[MS2] 1T-HfSe₂ (space group P3̄m1): calculated energy band gap = 0.4 eV [lab value: band gap = 1.1 eV]
[HSE06@PBE] MoSeTe (space group P3m1), isolated sheet, layer count 3: calculated energy band gap = 1.0 eV
[GGA-PBEsol] SrCuSb (space group P63/mmc), (11-20) surface, 4.5 Å film: calculated energy band gap = 1.1 eV
[r2SCAN meta-GGA] LaRu₃C₂ (space group P6/mmm): calculated energy band gap = 0.0 eV